[rev-vdW-DF2] Os (No. 194): atomic volume = 14.1 Å³ per atom [experimental value: volume = 13.98 Å³/atom (diffraction)]
[PBE+D3] Pd-Ti-In compound Pd2TiIn (No. 225): atomic volume = 16.1 Å³ per atom